Calculated properties

Crystal & Space group & Method & Result & expt. \\
\hline
zinc-blende AlP & F-43m & AM05 & calculated band gap 1.52 eV & band gap 2.5 eV \\
HfPt3Zr4N2 & Fmmm & MS-B86bl & mean atomic volume 16.7 A^3/atom & - \\